Calculated properties

PET-OMat-S (machine-learned potential) run on PdNiGeSi [Pmm2] finished: atomic volume = 13.9 Å³/atom
MACE-MPA-0 (machine-learned potential) run on Fe2Co3Ni3 intermetallic [P4mm], -3% (001) biaxial strain finished: atomic volume = 10.9 Å³/atom
r2SCAN run on CaZn3O4 (calcium zinc oxide) [Fmm2], I-4 atomic arrangement finished: atomic volume = 13.1 Å³/atom
LDA run on CsNaGeAs2 [Ima2] finished: atomic volume = 32.0 Å³/atom
LDA run on InBi intermetallic [Pmmn] finished: atomic volume = 28.2 Å³/atom; vs measured: InBi (P4/nmm): volume 29.88 Å³/atom (diffraction)
PBEsol run on Ge5SiN8 [Pm], -1.2% (001) biaxial strain finished: atomic volume = 11.9 Å³/atom
SevenNet-0 (machine-learned potential) run on Zr2AlC MAX phase [P63/mmc], -0.5% uniaxial deformation along [0001] finished: atomic volume = 17.6 Å³/atom
rev-vdW-DF2 run on Hf2ZrSe4Te2 [P3m1], +1% (0001) biaxial strain finished: atomic volume = 26.9 Å³/atom